DFT results

Task: estimate the HSE06 result for FeRhCoSi [No. 216].
Answer: density of states within about 0.2 eV of the Fermi energy 0.125 states/eV per atom, degree of spin polarisation around EF 93.94 % and largest atomic spin magnetic moment 3.552 μB

Task: estimate the MACE-MPA-0+D3(BJ) (machine-learned potential) result for Bi2Te5 [No. 12] (remark: doubtful: it relaxed to a cell whose proportions differ from the given one's by over 8%).
Answer: formation energy -0.06 eV/atom

Task: estimate the HSE06+D3(BJ) result for ZrPt2S2Se4 [No. 8].
Answer: calculated minimum vertical band gap 1.465 eV

Task: estimate the r2SCAN+rVV10 result for TaNiCu4 [No. 216].
Answer: volume per atom 12.1 Å^3/atom

Task: estimate the PET-OMat-S (machine-learned potential) result for D03 Mn3Si (remark: without LO-TO splitting).
Answer: highest-frequency Γ mode without LO–TO splitting 353 1/cm

Task: estimate the OFR2 result for TiWVC3 [P3m1] (-0.5% biaxial strain in the (10-10) plane).
Answer: density of states within about 0.2 eV of the Fermi energy 0.479 states/eV per atom

Q: What does PET-OMat-S (machine-learned potential) give for Fe2P2O7 [No. 12] (remark: doubtful: it relaxed to a cell whose proportions differ from the given one's by over 8%)?
A: The volume per atom is 11.5 Å^3/atom.
Experiment gives Fe2P2O7 (P21/c) a volume of 10.37 Å³/atom (296 K, diffraction).

Task: estimate the PBEsol result for CaLa2TiO6 [No. 146] (constrained to the CaLa2HfO6 lattice) (remark: without LO-TO splitting).
Answer: highest-frequency Γ mode without LO–TO splitting 610 1/cm

Task: estimate the HSE06 result for Ni5GeAs [No. 123] (remark: doubtful: it includes the strain energy of another functional's geometry).
Answer: formation energy -0.29 eV/atom

Task: estimate the RPA@r2SCAN result for Zr2RuPd [No. 225].
Answer: formation energy -0.61 eV/atom

Task: estimate the HSE06 result for Y2ScInN4 [No. 123] (-1.5% biaxial (001) strain at constant perpendicular cell length).
Answer: calculated bandgap energy 0.96 eV

Task: estimate the PBEsol result for Hg6S4SeTe [No. 156].
Answer: bulk modulus B0 54 GPa